{"formula": "tetragonal Pd8TeS", "sg": "No. 81", "xc": "DFT-PBEsol", "energy of formation [eV/atom]": -0.21}
{"formula": "orthorhombic Co5Al5Ga", "sg": "No. 44", "xc": "MACE-MPA-0 (machine-learned potential)", "transverse speed of sound in a polycrystal [km/s]": 3.986, "elastic Debye temperature [K]": 568.9}
{"formula": "arsenopyrite-type FeAsSe", "case": "(0 1 0) facet, thickness t = 11.6 Å", "xc": "DFT (r2SCAN)", "mean distance to the nearest neighbour [Å]": 2.296, "distance between the film's outermost nuclei [Å]": 10.43, "shortest distance between two atoms [Å]": 2.221}
{"formula": "MgPdGa", "sg": "P-62m", "case": "(10-10) surface, 21.3 Å film", "xc": "vdW-DF-cx", "remark": "doubtful: it includes the strain energy of another functional's geometry", "surface energy [J/m2]": 1.36}
{"formula": "orthorhombic CuAuAgIn2Sn", "sg": "No. 25", "xc": "hybrid DFT (HSE06)", "computed band gap [eV]": 0.00}
{"formula": "orthorhombic Rh2Pt", "sg": "No. 62", "case": "neutral vacancy on the rhodium sublattice (V_Rh) (site 1 of 2), 24-atom simulation cell", "xc": "BEEF-vdW", "density of states within about 0.4 eV of the Fermi level [states/eV per atom]": 1.578}
{"formula": "orthorhombic Sc5Bi", "sg": "No. 65", "xc": "WC", "remark": "doubtful: it includes the strain energy of another functional's geometry", "energy of formation [eV/atom]": -0.25}
{"formula": "tetragonal LaYAgCu", "sg": "No. 99", "case": "(1 1 0) facet, thickness t = 10.0 Å", "xc": "HISS", "density of states within about 0.2 eV of the Fermi level [states/eV per atom]": 0.744}
{"formula": "ZrTiSe4", "sg": "P2/m", "case": "Bi substituting for Se (next to 2 Ti and 1 Zr), 25% Bi", "xc": "DFT (LDA)", "density of states within about 0.4 eV of the Fermi level [states/eV per atom]": 0.579}
{"formula": "orthorhombic Ti3Ga5", "sg": "No. 47", "case": "manganese substitutional on titanium (Mn_Ti) (next to 8 Ga and 4 Ti), 1 out of 12", "xc": "r2SCAN+rVV10", "remark": "doubtful: it includes the strain energy of another functional's geometry", "substitution energy [eV]": 0.79}
{"formula": "rhombohedral PdNi2Si4", "sg": "No. 166", "case": "(11-20) facet, thickness t = 9.1 Å", "xc": "DFT (r2SCAN)", "mean distance to the nearest neighbour [Å]": 2.298, "distance between the film's outermost nuclei [Å]": 7.492, "shortest distance between two atoms [Å]": 2.220}
{"formula": "rhombohedral PtAg4", "sg": "No. 166", "case": "zinc substitutional on silver (Zn_Ag) (next to 12 Ag), 1 out of 28", "xc": "DFT (r2SCAN)", "substitution energy [eV]": -0.03}
{"formula": "rhombohedral CoNi3Cu4", "sg": "No. 160", "case": "(11-20) facet, thickness t = 6.2 Å", "xc": "r2SCAN+rVV10", "remark": "doubtful: it includes the strain energy of another functional's geometry", "surface energy [J/m2]": 2.48}
{"formula": "In5P2As3", "sg": "Cm", "xc": "PBE0-1/3", "computed widest gap near the Fermi level [eV]": 2.033, "computed gap between filled and empty levels [eV]": 2.033, "experiment": "In5P2As3 (alloy, F-43m): band gap 0.79 eV (film, 77 K, photoluminescence)"}
{"formula": "Y3Pd2Sn3", "sg": "P-62m", "case": "(10-10) surface, 19.6 Å film", "xc": "optB88-vdW", "remark": "doubtful", "density of states within about 0.2 eV of the Fermi level [states/eV per atom]": 0.612}
{"formula": "SrAu2Al2", "sg": "P4/nmm", "case": "(100) surface, 4.4 Å film", "xc": "DFT (r2SCAN)", "mean distance to the nearest neighbour [Å]": 2.657, "distance between the film's outermost nuclei [Å]": 2.622, "shortest distance between two atoms [Å]": 2.499}
{"formula": "Ta4InC3", "sg": "P63/mmc", "case": "Ge substituting for C (site 1 of 2), 5.56% Ge", "xc": "HLE17", "density of states within about 0.4 eV of the Fermi level [states/eV per atom]": 0.311}
{"formula": "L12 Pt3Sn", "sg": "Pm-3m", "xc": "DFT (r2SCAN)", "lattice constant a [Å]": 4.025, "density [g/cm³]": 17.92, "mean distance to the nearest neighbour [Å]": 2.846, "shortest distance between two atoms [Å]": 2.846, "experiment": "a = 3.998 Å (Cu3Au type (L1_2), from Sn-rich two-phase alloys, X-ray diffraction)"}
{"formula": "Ti4MoBi", "sg": "C2/m", "xc": "r2SCAN+SOC", "density of states within about 0.2 eV of the Fermi level [states/eV per atom]": 0.587}
{"formula": "hexagonal AuRhO2", "sg": "No. 194", "case": "(10-10) facet, thickness t = 5.3 Å", "xc": "DFT-PBEsol", "electron affinity [eV]": 5.10}
{"formula": "monoclinic Sr4Zn2As2BiSb", "sg": "No. 8", "xc": "DFT-PBEsol", "density [g/cm³]": 5.399, "mean distance to the nearest neighbour [Å]": 2.770, "lattice constant a [Å]": 18.41, "lattice constant b [Å]": 4.423, "lattice constant c [Å]": 7.268, "β of the conventional cell [°]": 90.12}
{"formula": "Ti8C4N3O", "sg": "R-3m", "case": "B substituting for C (site 1 of 2), 1 in 8", "xc": "PET-OMAD-S (machine-learned potential)", "substitution energy [eV]": 1.25}
{"formula": "Mg2YAg", "case": "thin (110)-oriented layer, thickness ~7 Å, Hg replacing the outermost Mg atoms", "xc": "hybrid DFT (HSE06)", "work function [eV]": 3.57}
{"formula": "Rb3Mn2Br7", "sg": "I4/mmm", "case": "(001) surface, 13.6 Å film", "xc": "HLE16", "remark": "not the ground state", "largest spin moment on one atom [μB]": 4.648}
{"formula": "A15 Mo3Ge", "sg": "No. 223", "case": "nickel substitutional on germanium (Ni_Ge), with 12.5% nickel", "xc": "HSE12", "density of states within about 0.4 eV of the Fermi level [states/eV per atom]": 0.364}
{"formula": "monoclinic LaY5As6", "sg": "No. 12", "xc": "DFT-PBEsol", "volume [Å³/atom]": 24.6}
{"formula": "monoclinic Lu2Zr2O7", "sg": "No. 12", "case": "(1 1 0) facet, thickness t = 5.4 Å", "xc": "DFT-PBEsol", "surface energy [J/m2]": 1.20}
{"formula": "Pt7Ag6", "sg": "R-3m", "case": "neutral Ag vacancy (16-fold site), 52-atom cell", "xc": "DFT (r2SCAN)", "mean outward shift of the defect site's first shell of neighbours [Å]": -0.043, "largest shift of a host atom [Å]": 0.391}
{"formula": "rhombohedral Sc2SbTe", "sg": "No. 166", "case": "neutral tellurium-on-scandium antisite (Te_Sc), 28 atoms per supercell, pure elements as reference", "xc": "r2SCAN+D3(BJ)-ATM", "defect formation energy [eV]": 3.37}
{"formula": "monoclinic Au3Sn2Sb", "sg": "No. 15", "case": "(0 0 1) facet, thickness t = 9.5 Å", "xc": "DFT-PBEsol", "remark": "doubtful", "density of states within about 0.2 eV of the Fermi level [states/eV per atom]": 0.383}
{"formula": "orthorhombic CoAg3Al4", "sg": "No. 21", "xc": "MACE-MPA-0 (machine-learned potential)", "energy of formation [eV/atom]": -0.05}
{"formula": "rhombohedral Nb4W3", "sg": "No. 166", "xc": "DFT-PBEsol", "computed band gap [eV]": 0.00}